First-principles data

Q: What does PBEsol give for P substituting for Ru at the metastable form of the coincidence interface of RuAl(110) with O-terminated α-quartz SiO2(0001) (interfacial solute density of one atom per 1.26 nm², 10:6 surface cells in coincidence at 0°, SiO<sub>2</sub> side strained by 1.1% and -1%) (remark: not checked against measurements; an idealized interface, with no sites tried inside the SiO2; the partner has distorted; the clean interface may be only metastable; the interface was relaxed in a higher electronic state)?
A: The segregation energy from a substitutional site in bulk RuAl (negative if bound) (most stable site) is -3.76 eV.

Task: estimate the r²SCAN+rVV10 result for the antipolar Pbca phase of ZrO<sub>2</sub> with Ca substituted on 3.12% of the cation sites and 1.56% of the O sites vacant for charge compensation (0% biaxial strain relative to the polar phase's (001) plane, lowest-energy orientation for this phase, one Zr<sub>31</sub>CaO<sub>63</sub> SQS cell) (remark: not checked against measurements).
Answer: energy relative to the polar Pca21 film -10.6 meV per formula unit

Task: estimate the rev-vdW-DF2 result for Ir(CCHCHCHCH)(C<sub>2</sub>H<sub>4</sub>)<sub>2</sub> (with cyclic CCHCHCHCH) adsorbed on the Ir(111) slab (remark: this method missed its lab check).
Answer: formation energy (against Ir(s), CH4(g) and H2(g)) 7.52 eV

Task: estimate the r²SCAN+rVV10 result for the reaction [C4H6O2]H* + RuO4 → [C4H6O2]ORuO2(OH)* at a full inhibitor layer of butanoic acid (bound by nPrCOOH + OH* → C4H7O2* + H2O; 0.7 per nm²) on methylated a-SiO<sub>2</sub> slab modeling SiOCH, bearing 2.8 Si-CH<sub>3</sub> groups and 1.4 OH groups per nm² (slab cell with a surface area of 1.45 nm²) (remark: one patch of a glass that a learned potential made; the slab may have a lower form).
Answer: reacting H-O distance at the transition state 1.12 Å, reacting C-O distance at the transition state 2.47 Å and reacting C-H distance at the transition state 1.48 Å

Task: estimate the rev-vdW-DF2 result for the reaction Ru(C6H6)(chd)* → Ru(chd)* + C6H6* on Ru(0001) precovered with 5.0 O per nm² (1.59 nm² cell, chd: 1,3-cyclohexadiene) (remark: this method missed its lab check on clean surfaces' barriers; the clean surface's value is doubtful; DFT didn't follow the whole path; the saddle is mainly another motion than the bond's breaking).
Answer: energy of the transition state less that on the clean surface, both relative to the gas 0.26 eV

Task: estimate the r²SCAN+rVV10 result for a C atom (bonded to O, and to Ru of the surface) of intact adsorbed CO on bare, unpassivated (110) RuAl (1.00 nm⁻² coverage).
Answer: bond length C-O 1.15 Å, bond length C-Ru (to the surface) 1.87 Å and height above the adsorbate-free surface's top heavy atom 2.0 Å

Task: estimate the ωB97M-V//ωB97X-D3(BJ) result for the gas-phase ion-pair formation e⁻ + GeHMeCl → GeHMe⁺ + Cl⁻ + e⁻ (remark: not checked against measurements).
Answer: thermochemical threshold energy at 0 K 7.82 eV

Q: What does rev-vdW-DF2 give for dissociation of adsorbed SiHI<sub>3</sub> into SiHI<sub>2</sub>* and I* on Si-terminated C54 TiSi<sub>2</sub>(111)?
A: The Si-I distance in the transition state (breaking bond) is 2.60 Å, the magnitude of the transition state's imaginary frequency (rigid slab) is 26 cm-1, the net Bader charge on the adsorbate in the transition state is -0.15 e and the zero-point correction to the forward barrier is -0.02 eV.

Q: What does PBEsol give for the antipolar Pbca phase of HfO<sub>2</sub> with Al substituted on 6.25% of the cation sites and 1.56% of the O sites vacant for charge compensation (+2% biaxial strain relative to the polar phase's (001) plane, lowest-energy orientation for this phase, one Hf<sub>30</sub>Al<sub>2</sub>O<sub>63</sub> SQS cell) (remark: not checked against measurements)?
A: The shortest edge of the pseudocubic cell is 4.900 Å, the middle edge of the pseudocubic cell is 5.098 Å and the longest edge of the pseudocubic cell is 5.323 Å.

Task: estimate the rev-vdW-DF2 result for CH<sub>3</sub>CH(CH)NC(CH<sub>3</sub>)NCH(CH)CH<sub>3</sub>* + O* -> CH<sub>3</sub>CH(C)NC(CH<sub>3</sub>)NCH(CH)CH<sub>3</sub>* + OH* on Co (0001) (remark: this method missed its lab check).
Answer: activation barrier from the separately adsorbed reactants 1.38 eV

Task: estimate the HSE06 on r²SCAN geometries result for a Ga atom (bonded to 4 O; 3.18 Å from the defect) at interstitial H (charge -1; as H on metal; nearest metals Ga at 1.6 Å, Ga at 2.2 Å, Ga at 2.5 Å, Ga at 2.6 Å and Ga at 3.2 Å) in non-crystalline Ga<sub>2</sub>O<sub>3</sub> (remark: such values missed their lab check; a learned potential made the glass; usually not the lowest form at this charge; includes a lasting rearrangement of the glass; the sign means little, as η is near 1).
Answer: quadrupole coupling C_Q of ⁷¹Ga -31.4 MHz

Task: estimate the CCSD(T)//ωB97X-D3(BJ) result for the gas-phase DEA pathway of SiCl(NCO) with SiCl⁻ as the ionic fragment and NCO as the neutral fragment (remark: not checked against measurements).
Answer: thermochemical threshold energy at 0 K 3.50 eV

Task: estimate the HSE06 result for interstitial H in amorphous In-Ga-Zn oxide (In:Ga:Zn = 2:3:1) (mean over 4 sites with 1 Ga + 1 Zn around the site) (remark: a learned potential made the glass; probably too shallow; leaves out levels buried in the valence band).
Answer: filled Kohn-Sham level of H relative to the conduction band minimum (charge -1) -2.10 eV

Q: What does rev-vdW-DF2 give for a single F atom bound to the Al termination of γ-TiAl(110) (remark: this method missed its lab check)?
A: The adsorption energy (negative if bound) is -5.36 eV and the formation energy (against HF(g) and H2(g)) is -1.47 eV.

Task: estimate the one-shot HSE06 on r²SCAN+rVV10 orbitals and geometries result for anatase TiO<sub>2</sub> (101) (bulk I41/amd, free-standing slab, 4 cation layers) ((2×1) cell, 1 NH<sub>3</sub>(ads)/39 Å² on each side) (remark: not checked against measurements; sensitive to the arrangement of H; one-shot gaps come out too wide in this compound; the k-mesh can miss a band edge).
Answer: electron affinity (from the bulk band edge, face with the higher vacuum level) 2.43 eV and electron affinity (from the bulk band edge, face with the lower vacuum level) 2.39 eV

Q: What does ωB97M-V//ωB97X-D3(BJ) give for the gas-phase dissociative electron attachment e⁻ + IrMeCl3 → IrCl3 + CH3⁻ (remark: not checked against measurements)?
A: The thermochemical threshold energy at 0 K is 2.18 eV.

Task: estimate the RPBE//r²SCAN+rVV10 result for the reaction GeH2* → Ge* + H2(g) (elimination from an adsorbed fragment; the group's H leaves with one of its own H atoms) bridging neighbouring atoms of two dimers in one row (Ge and Ge) on Ge(001)-(2×1), bare except at the reaction site (lateral cell area of 2.56 nm²) (remark: not checked against measurements; a higher saddle may lie on the way; other bonds change too; the surface rearranged as it relaxed).
Answer: activation barrier 1.24 eV and reverse barrier (from the adsorbed products) 0.31 eV

Task: estimate the ωB97X-D3(BJ) result for gaseous MgCl(NHtBu) (name: (tert-butylamido)chloromagnesium).
Answer: Mg-Cl distance 2.187 Å, Mg-N distance 1.883 Å and Cl-Mg-N angle 177 degrees

Q: What does PBEsol on HSE06 geometries give for a vacant silicon site in 4H-silicon carbide (4H polytype, charge -1, spin 3/2, on the hexagonal site of Si, about C3v symmetry, nucleus: C with 4 Si at 1.88 to 1.90 Å, 2.96 Å from the atom with the most spin, mean of 3 alike)?
A: The isotropic ¹³C hyperfine coupling a is 4.07 MHz, the axial ¹³C hyperfine coupling b (A∥ = a + 2b) is 1.15 MHz and the net spin on the atom (in its Voronoi cell) is 0.032 electrons.

Q: What does HSE06 give for silicon substituting for tin in alpha-tin monoxide (remark: an unsure finite-size correction; a less sure level; a charge may not be stable; this method missed its lab check on levels)?
A: The zero phonon line (hole capture at charge +1) is 0.19 eV.

Q: What does r2SCAN give for a vacant O site with 2 hydrogen atoms introduced, located close to where amorphous Al<sub>2</sub>O<sub>3</sub> meets the (001) face of bixbyite In<sub>2</sub>O<sub>3</sub> (in the amorphous Al<sub>2</sub>O<sub>3</sub>, 1.2 Å away from interface 1) (remark: one site in one model; one charge is only metastable; the passivant doesn't stay bonded at the defect; includes a wider rearrangement of the stack; its depth differs with its charge; the same calculation in HSE06 missed its lab check)?
A: The transition level above valence band of bixbyite In2O3 (+4/+2) is 1.99 eV.

Task: estimate the a collision-limit estimate on ωB97M(2)//PBE0-D3(BJ) result for the gas-phase reaction ScPhCl2 → ScCl2 + Ph (remark: not checked against measurements).
Answer: log10 of an upper bound on the high-pressure rate constant in s⁻¹ (200 °C) -19.2, log10 of an upper bound on the high-pressure rate constant in s⁻¹ (300 °C) -12.6 and log10 of an upper bound on the high-pressure rate constant in s⁻¹ (400 °C) -8.0

Task: estimate the transition-state theory on HSE06-D3(BJ)//r²SCAN+rVV10 result for the reaction [C4H11O3P]* + Ru(tmm)(CO)3 → [C4H11O3P]Ru(tmm)(CO)2* + CO (Ru(tmm)(CO)3 = tricarbonyl(trimethylenemethane)ruthenium) at a full inhibitor layer of butylphosphonic acid (bound by BuPO3H2 + OH* → PC4H10O3* + H2O; 4.5 per nm²) on hydroxylated m-ZrO<sub>2</sub>(-111) with 4.5 bridging OH/nm² (A = 1.33 nm², P = 10 Pa) (remark: not checked against measurements; an unconfirmed saddle; the reference layer relaxed to a lower form; the separated products may be too high; with estimated vibrations).
Answer: log10 of the net rate per site in s⁻¹, ignoring competing reactions (150 °C) -22.5, log10 of the net rate per site in s⁻¹, ignoring competing reactions (250 °C) -18.1 and log10 of the net rate per site in s⁻¹, ignoring competing reactions (350 °C) -15.1

Task: estimate the r2SCAN result for near-interface V_O in a SiO<sub>2</sub>/Si<sub>3</sub>N<sub>4</sub> stack (site in the amorphous SiO<sub>2</sub> film, 1.4 Å off interface 2, CN = 2 (Si)) (remark: one site in one model; one charge is only metastable; the same calculation in HSE06 missed its lab check).
Answer: transition level above valence band of amorphous Si3N4 (+2/+1) -0.03 eV

Task: estimate the LAK on r²SCAN geometries result for an O atom (bonded to 1 In, 1 Ga and 1 Zn; 3.56 Å from the defect) at an O vacancy (charge +2; the missing O was bonded to 1 Ga and 2 Zn; nearest metals Zn at 2.3 Å, Zn at 3.0 Å, Ga at 3.4 Å, Zn at 3.5 Å and Ga at 3.6 Å) in amorphous InGaZnO4 (remark: such values missed their lab check; a learned potential made the glass; includes a lasting rearrangement of the glass).
Answer: quadrupole coupling C_Q of ¹⁷O 3.64 MHz

Q: What does scalar-relativistic MP2 give for a pair of neutral Zr and Mo atoms in vacuum (lowest state found, E(AB) − E(A) − E(B)) (remark: not checked against measurements; far from CCSD(T), as second order isn't enough)?
A: The interaction energy (1.4 Å apart) is 18.29 eV, the interaction energy (1.5 Å apart) is 7.269 eV, the interaction energy (1.6 Å apart) is 0.517 eV and the interaction energy (2 Å apart) is -5.189 eV.

Q: What does r2SCAN give for LaIr2Si2 (I4/mmm)?
A: The lattice constant a is 4.127 Å and the lattice constant c is 10.371 Å.
Experimentally, LaIr2Si2 (I4/mmm) has a = 4.094, c = 10.248 Å (diffraction).

Task: estimate the CCSD(T)//ωB97X-D3(BJ) result for the gas-phase dissociative ionization e⁻ + SbCl2(SMe) → SbCl(SMe) + Cl⁺ + 2 e⁻ (remark: not checked against measurements).
Answer: thermochemical threshold energy at 0 K 16.28 eV

Q: What does CCSD(T)//ωB97X-D3(BJ) give for the gas-phase dissociation butyrolactone → C4H5O2 (SMILES O=C1[CH]CCO1) + H (parent molecule: γ-butyrolactone) (remark: not checked against measurements)?
A: The bond dissociation energy at 0 K is 4.05 eV.

Q: What does r2SCAN give for V_Si at the 90° perfect (Lomer) dislocation in silicon (Fd-3m) (Burgers vector 1/2⟨110⟩, line along ⟨110⟩, glide plane (001), core structure: 5/7 ring, one defect per 15.4 Å of line) (remark: this method missed its lab check; the crystal between the cell's cores is strongly sheared)?
A: The binding energy to the dislocation (positive if they attract, Fermi level 0.21 eV above the valence band) is 2.09 eV and the binding energy to the dislocation (positive if they attract, Fermi level 0.54 eV above the valence band) is 2.09 eV.

Q: What does RPBE//r²SCAN+rVV10 give for the reaction Zn* + 2 Cl* + 2 CO(g) → Zn vacancy + ZnCl2(CO)2(g) at a top Zn atom (originally bonded to 4 Cl) on ZnCl<sub>2</sub>(100) (δ polymorph) (A = 1.82 nm² per surface cell) (remark: not checked against measurements)?
A: The overall reaction energy per atom removed is 1.15 eV.

Task: estimate the ωB97M-V//r²SCAN+rVV10 result for the reaction ScCl2* + F* + HCl(g) → ScCl3* + HF(g) at a top Sc atom (originally bonded to 5 F) on ScF<sub>3</sub>(100) at its fivefold site (A = 1.62 nm² per surface cell) (remark: not checked against measurements; a state may be metastable).
Answer: reaction energy of the ligand's uptake 0.30 eV